AM05 predicts that tetragonal Mg2Pt2Y in I4/mmm, #139 has an electronic DOS in a window of about ±0.2 eV centered on the Fermi energy of 0.494 states/eV per atom.

DFT-LDA predicts that GaAt3 in C2/m has a calculated Eg of 0.3 eV.

MACE-MPA-0 (machine-learned potential) predicts that NbVF6 in I4/mmm (+1.5% biaxial strain in the (001) plane) has a highest Γ-point phonon frequency of the simulation cell of 513.0 cm^-1, an E_strained − E_unstrained of 4.982 meV atom⁻¹ and an average in-plane stress (σxx + σyy)/2 (tensile > 0) of 2.947 GPa.

PET-OMat-S (machine-learned potential) predicts that wolframite-type MgMoO4 in P2/c, #13 (-3.6% biaxial (001) strain at constant perpendicular cell length) has an E_strained − E_unstrained of 28.70 meV atom⁻¹ and an average in-plane stress (σxx + σyy)/2 (tensile > 0) of -12.57 GPa.

DFT-LDA gives hexagonal N in P63/mmc, #194 (remark: without LO-TO splitting) a maximum zone-center phonon frequency (no LO-TO splitting) of 2290 cm^-1. Experiment gives N2 (Pa-3) a highest zone-centre phonon of 2328 cm⁻¹ (Raman).

hybrid DFT (HSE06) predicts that triclinic CdLi2S2SeSiTe in P1, #1 (remark: doubtful: it includes the strain energy of another functional's geometry) has a ΔH_mix relative to Li2CdSiSe3Te (Cm) and Li2CdSiS3Te (Cm) of -2.258 meV atom⁻¹.

hybrid DFT (HSE06) gives fluorite-type PtSn2 in Fm-3m, #225 (+2% biaxial strain parallel to (111)) a calculated Eg of 0.0 eV.

hybrid DFT (HSE06) gives cubic LaO6Ra2Ru in Fm-3m, #225 (remark: not the ground state) a cell volume per atom of 16 Å³ per atom.

PBEsol+DMFT predicts that orthorhombic GaHfV in Imma, #74 has a largest local d moment surviving at long times in the paramagnet of 0.390 Bohr magnetons, a max. instantaneous d moment of 1.938 Bohr magnetons and a quasiparticle mass renormalisation of 1.240.

rVV10 predicts that Al2Te5 in Cc (on the lattice of In2Te5) has a lowest optical phonon frequency at Γ (imaginary shown as negative) of 15.61 cm^-1.

GW (G0W0@r2SCAN) predicts that TiNBr in R-3m (on the lattice of ZrNBr) has a calculated Eg of 2.1 eV.

r2SCAN50 predicts that triclinic OSe3Te in P1, #1 (+1% biaxial strain parallel to (010)) has a calculated minimum direct energy gap of 4.627 eV.